Fe4(PO4)3(OH)3 (C2/c): theory against experiment

Volume
- experiment: 10.53 Å³/atom (diffraction)
- experiment: 10.47 Å³/atom (diffraction)
- calculated, r2SCAN+U: 10.62 Å³/atom